compound; space group; case; experiment; method; remark; result
monoclinic Nb2PdO3S3; Cm; neutral oxygen-site vacancy (site 2 of 3), 27-atom cell; -; DFT-LDA; -; DOS near EF (about ±0.4 eV) 0.159 states/eV per atom
tetragonal ordered Sn0.25Si0.75; P-4m2; antimony-for-tin substitution, 1 in 8; -; DFT (PBEsol); -; substitution energy E_sub 0.54 eV
InGaSSe; P63mc; -; -; HSE06@PBE; -; calculated bandgap 1.28 eV
orthorhombic perovskite barium metatitanate; -; neutral barium-site vacancy, under -2.4% of biaxial strain in the (001) plane, 30-atom cell; undoped BaTiO3 (perovskite, P4mm): band gap = 3.3 eV (approximate); DFT (PBE); doubtful: the moment doesn't fit the electron count, so bands are partly filled on this k-mesh; "calculated largest energy gap near the Fermi level 2.072 eV; calculated HOMO-LUMO energy gap ΔEHL 0.000 eV"
orthorhombic tridymite (silicon(IV) oxide); C2221; gallium-for-silicon substitution, 1 in 12; -; PET-OMat-S (machine-learned potential); -; substitution energy E_sub 4.94 eV
delafossite AlAuO2; R-3m; (11-20)-oriented surface, 5.8 Å film; -; DFT (PBEsol); -; surface formation energy 1.33 J/m2
monoclinic HfSiO4 (hafnium(IV) silicate); P21/c; -; HfSiO4 (I41/amd): formation enthalpy = -2050 kJ/mol, or -3.542 eV/atom (powder, 298 K, drop solution calorimetry); DFT (PBE); -; formation enthalpy -2.95 eV per atom
rhombohedral Sc2O3 (scandium sesquioxide); R-3c; (0001)-oriented surface, 7.2 Å film; bulk Sc2O3 (cubic, Ia-3): band gap = 6.0 eV; HSE06 hybrid DFT; -; calculated bandgap 6.64 eV